Calculations on trigonal SiO2 [P3121, #152] (+3.6% (0001) biaxial strain, out-of-plane dimension fixed) with non-SCC DFTB (tight binding) (remark: doubtful) yield a strain energy of 7.143 meV per atom and a mean in-plane stress σ∥ (positive = tensile) of 2.726 GPa.
Calculations on hexagonal CO2 [P6222, #180] with PBEsol yield a mean atomic volume of 8.1 Å³ per atom. As measured, CO2 (Pa-3) has a volume of 14.82 Å³/atom (150 K, diffraction).
With MACE-MPA-0 (machine-learned potential), we obtain for trigonal Mg2Ca2Li2O5 [P-3m1, #164] a formation energy of -2.63 eV/atom.
With r2SCAN, we obtain for tetragonal MnLaNaO4 [P4/nmm, #129] a maximum spin magnetic moment on a single atom of 2.730 Bohr magnetons.
Calculations on monoclinic CoIr2Ru3 [C2/m, #12] (+0.5% equibiaxial strain in (100)) with PET-OMat-S (machine-learned potential) yield a mean atomic volume of 13.6 Å³ per atom.
With r2SCAN, we obtain for Ta2NbVO10 [Pm] (-1.6% biaxial strain in the (001) plane) a maximum distance from V to its first-shell neighbors of 2.058 angstrom and a strain component in the direction normal to (001) of 1.389 %.
With PBE, we obtain for orthorhombic Ni2CoMn [Pmmm, #47] (remark: doubtful: it includes the strain energy of another functional's geometry) a formation energy of 0.00 eV/atom.
Calculations on triclinic WCuSe4 [P-1, #2] with r2SCAN yield a formation energy of -0.15 eV/atom.
With PBEsol, we obtain for orthorhombic ordered Hf0.75Zr0.25O2 [Pmm2, #25] (+1.5% equibiaxial strain in (010)) (remark: doubtful) a harmonic mean of the directional hole effective masses of 1.216 m₀ and a strain energy of 4.314 meV per atom.
With r2SCAN, we obtain for 2H-CuYO2 [P63/mmc, #194] (remark: without LO-TO splitting) a highest-frequency Γ mode without LO–TO splitting of 733 cm-1.
With LAK, we obtain for trigonal Nb2TaZrN4 [P3m1, #156] (+2.4% equibiaxial strain in (0001)) a theoretical band gap Eg of 0.00 eV.
With PBE, we obtain for monoclinic Ir2Ag3LiO6 [C2/m, #12] (-2% uniaxial strain parallel to [010]) a maximum distance from Ag to its first-shell neighbors of 2.134 angstrom and a mean ε_trans of 0.566 %.
With r2SCAN, we obtain for Ti [Im-3m] a density of states within about 0.2 eV of the Fermi energy of 2.214 states/eV per atom, a mean Fermi velocity ⟨vF⟩ of 2.962 10⁵ m/s and an energy relative to fcc of 66.60 meV per atom.
With WC, we obtain for MgCoO2 [P3m1] (remark: not the ground state; doubtful: the gap is so narrow that the bands may be crossed or inverted) a theoretical band gap Eg of 0.03 eV.
Calculations on MgCdW2O8 [P2] (+1.2% uniaxial strain along [001]) with PET-MAD-S 1.6+D3(BJ) (machine-learned potential) yield a strain energy of 1.002 meV per atom and a σ (uniaxial, tension positive) of 2.260 GPa.
With AM05, we obtain for trigonal ZnMgPI [P3m1, #156] (+1.6% (0001) biaxial strain, out-of-plane dimension fixed) a theoretical band gap Eg of 1.01 eV.
Calculations on orthorhombic VHf2CN2 [Immm, #71] with PET-MAD-S 1.6 (machine-learned potential) yield a lowest optical-branch frequency at the BZ center (negative for an imaginary mode) of 132.4 cm-1.
Calculations on tetragonal BiFeZr2Te2 [P-4m2, #115] (+3% equibiaxial strain in (001)) with PW91 yield a density of states within about 0.2 eV of the Fermi energy of 0.726 states/eV per atom, a spin polarisation in the vicinity of the Fermi level of -21.81 % and a maximum spin magnetic moment on a single atom of 2.530 Bohr magnetons.
Calculations on monoclinic Ni3Co2Fe [P2/m, #10] (+1.5% equibiaxial strain in (001)) with EAM (force field) yield a mean atomic volume of 11.3 Å³ per atom.
Calculations on tetragonal Zr2Si [I4/mcm, #140] with revPBE yield a density of states within about 0.2 eV of the Fermi energy of 0.532 states/eV per atom.
Calculations on tetragonal FeLiF4 [I41/amd, #141] with PBE (remark: not the ground state) yield a cell parameter a of 6.392 angstrom, a lattice constant c of 6.906 angstrom, a density of 3.267 g/cm3 and a mean NN distance of 1.867 angstrom.
Calculations on IrCoNiAl3 [P3m1] with PBE yield a formation energy of -0.71 eV/atom.
Calculations on orthorhombic AlInPAs [Pmm2, #25] (+4.5% [100]/[001] shear strain) with PBEsol (remark: doubtful) yield a me* of 0.30 m₀.
Calculations on HfZrN2 [P-6m2] with r2SCAN yield a density of states within about 0.2 eV of the Fermi energy of 0.260 states/eV per atom.